Calculated properties

Ga3AlAs3Sb (Cm) by r2SCAN meta-GGA → atomic volume 24.3 Å³ per atom
MoSSe (No. 164) by vdW-DF-cx → atomic volume 19.0 Å³ per atom
Al₆TaTi (No. 12) by PET-OMAD-S (machine-learned potential) → atomic volume 15.6 Å³ per atom
ordered Sc₀.₅In₀.₅Co₃N (No. 123), -3% equibiaxial strain in (001) by PET-OMat-S (machine-learned potential) → atomic volume 11.0 Å³ per atom
Ge₂BiSb₃Te₈ (No. 21) by GGA-PBE → atomic volume 33.4 Å³ per atom
RbKCu2O4 (Amm2), +1.6% biaxial strain in the (001) plane by MACE-MPA-0+D3(BJ) (machine-learned potential) (remark: doubtful: it relaxed to a cell whose proportions differ from the given one's by over 8%) → atomic volume 18.5 Å³ per atom
3R-MoS₂, +1% equibiaxial strain in (0001) by PBE+D3(BJ) → atomic volume 17.4 Å³ per atom; vs experiment: unstrained MoS2 (R3m): volume 17.73 Å³/atom (diffraction)
CuPt₃ (No. 47) by PW91 → atomic volume 14.8 Å³ per atom
Ti₂MgO₄ (No. 227), -1.6% equibiaxial strain in (001) by GGA-PBE → atomic volume 11.0 Å³ per atom
LaLiCs₂F₆ (No. 225) by r2SCAN meta-GGA → atomic volume 18.1 Å³ per atom
TlPbBr3 (Pm-3m) by GGA-PBE → atomic volume 42.1 Å³ per atom
BeHg₄SeTe₄ (No. 160) by r2SCAN+D3(BJ) → atomic volume 31.1 Å³ per atom
NbScS₄ (No. 82) by MACE-MPA-0 (machine-learned potential) → atomic volume 29.5 Å³ per atom
ordered In₀.₅Sc₀.₅N (No. 156) by GGA-PBEsol → atomic volume 14.6 Å³ per atom
rock-salt VN by WC → atomic volume 8.6 Å³ per atom; vs experiment: volume 8.82 Å³/atom (293 K, diffraction)
ordered Mg₀.₅Zn₀.₅O (No. 123), uniaxial strain ∥ [110]: -1.6% by rigid-ion Morse (force field) → atomic volume 9.2 Å³ per atom
Mn₂Sr₂O₅ (No. 55), ferromagnetically ordered by PBEsol+U → atomic volume 12.7 Å³ per atom; vs experiment: Mn2Sr2O5 (Pbam): volume 12.58 Å³/atom (diffraction)
SnC (No. 186), uniaxial strain ∥ [1-100]: -0.8% by PET-MAD-S 1.6 (machine-learned potential) → atomic volume 16.0 Å³ per atom
zinc-blende GaN (F-43m) by r2SCAN+D3(BJ) → atomic volume 11.6 Å³ per atom; vs experiment: GaN (P63mc): volume 11.52 Å³/atom (diffraction)
ZnCd3O4 (P-43m), +2.25% uniaxial strain along [001] by r2SCAN meta-GGA → atomic volume 15.2 Å³ per atom
WZrS₄ (No. 7) by PET-MAD-S 1.6 (machine-learned potential) → atomic volume 19.1 Å³ per atom
GaHgO₂ (No. 65) by GGA-PBE → atomic volume 18.2 Å³ per atom
NbBiSr₂O₆ (No. 25) by GGA-PBEsol → atomic volume 16.6 Å³ per atom
Cu₅Ni₃ (No. 10), -0.75% equibiaxial strain in (010) by revPBE → atomic volume 11.6 Å³ per atom
β-V₂Mn₂O₇ by GGA-PBE → atomic volume 12.6 Å³ per atom; vs experiment: volume 12.85 Å³/atom (diffraction)
BaSnO3 (Pm-3m), at 8 GPa by GGA-PBEsol → atomic volume 13.5 Å³ per atom; vs experiment: BaSnO3 (Pm-3m) at ambient pressure: volume 13.87 Å³/atom (diffraction)
Tl2Ag2SnS4 (Ibam) by MACE-MPA-0 (machine-learned potential) → atomic volume 26.2 Å³ per atom
InNi₂Co₃La (No. 194) by GGA-PBE → atomic volume 15.2 Å³ per atom
ordered InP₀.₈As₀.₂ (No. 160), +3% equibiaxial strain in (0001) by GFN1-xTB (tight binding) → atomic volume 27.8 Å³ per atom
CdHfAs2 (R3m), at 1 GPa by MACE-MPA-0 (machine-learned potential) (remark: doubtful: it relaxed to a cell whose proportions differ from the given one's by over 8%) → atomic volume 28.5 Å³ per atom
Ba3SrTa2O9 (P-3m1), +2% biaxial strain in the (11-20) plane by SevenNet-l3i5 (machine-learned potential) → atomic volume 16.6 Å³ per atom; vs experiment: unstrained Ba3SrTa2O9 (P63/mmc): volume 16.34 Å³/atom (diffraction)
Al4P2AsSb (P-42m) by GGA-PBEsol → atomic volume 23.1 Å³ per atom